First-principles data

formula, symmetry, case, method, remark, ω_max(Γ) [cm^-1], expt.
NbMo5Pt2 intermetallic, P-4m2, -, DFT (PBEsol), without LO-TO splitting, 318, -
Pt2AgAu intermetallic, P2/m, +2% (001) biaxial strain, PET-MAD-S 1.6 (machine-learned potential), without LO-TO splitting, 181, -
BaSrGe (barium strontium germanide), F-43m, -, PET-MAD-S 1.6+D3(BJ) (machine-learned potential), without LO-TO splitting, 128, -
Sn3S2Se4, P3m1, +0.5% uniaxial strain along [0001], HSE06+D3(BJ), without LO-TO splitting, 339, -
Ga2AlN3 (gallium aluminum nitride), P3m1, at 5 GPa, DFT (PBEsol), without LO-TO splitting, 769, -
Mn2AlGe (manganese aluminum germanide), I4mm, in the unit cell of Mn2GaGe, DFT (PBEsol), without LO-TO splitting, 435, -
Sn2Se (tin selenide), Cmcm, at 2 GPa, DFT-LDA, without LO-TO splitting, 220, -
MgHgBeS3 (magnesium mercury beryllium sulfide), Imm2, -4.5% (001) biaxial strain, PET-OMAD-S (machine-learned potential), without LO-TO splitting, 573, -
Sr3Zn3BiAs2H3, R3, at 2.5 GPa, PET-OMat-S (machine-learned potential), without LO-TO splitting, 1216, -
Y2C3N6, C2/m, -3% biaxial strain in the (001) plane, HISS, without LO-TO splitting, 2195, -
Fr2AsIBr4, I4mm, on the lattice of Fr2PIBr4, r2SCAN meta-GGA, without LO-TO splitting, 230, -
Ga2PSb, R3m, -, MACE-MPA-0 (machine-learned potential), without LO-TO splitting, 353, -
ordered MnIn0.5Ga0.5, P4/mmm, in the unit cell of Ti2InGa, r2SCAN meta-GGA, without LO-TO splitting, 188, -
YbHgSn intermetallic, P63mc, -, r2SCAN meta-GGA, without LO-TO splitting, 138, -
cooperite (platinum monosulfide), -, uniaxial strain ∥ [100]: -0.5%, PBEsol0+SOC, without LO-TO splitting, 495, -
γ-H4IN, -, -, HSE06+D3, without LO-TO splitting, 3295, -
Rh3Cu intermetallic, P4/mmm, -, r2SCAN meta-GGA, without LO-TO splitting, 254, -
GaAl3P3Sb, Amm2, -, MACE-MPA-0 (machine-learned potential), without LO-TO splitting, 398, -
indium(III) antimonide (InSb), -, uniaxial strain ∥ [110]: +3.6%, PET-MAD-S 1.6 (machine-learned potential), without LO-TO splitting, 175, "unstrained InSb (F-43m): highest zone-centre phonon 179.5 cm⁻¹ (300 K, THz-TDS and far-FTIR reflectivity)"
ordered Ba0.5Ca0.5AgTeF, P4mm, -, PET-MAD-S 1.6 (machine-learned potential), without LO-TO splitting, 259, -
Ti3TeO5, P31m, -, r²SCAN+D3(BJ)-ATM, without LO-TO splitting, 641, -
HfZnBi intermetallic, I4/mmm, -, PET-OMat-S (machine-learned potential), without LO-TO splitting, 163, -
NbRu2Al, Fm-3m, +0.5% biaxial strain in the (001) plane, rev-vdW-DF2, without LO-TO splitting, 300, -
AgZr6Al, P4/mmm, -, PET-OMat-S (machine-learned potential), without LO-TO splitting, 250, -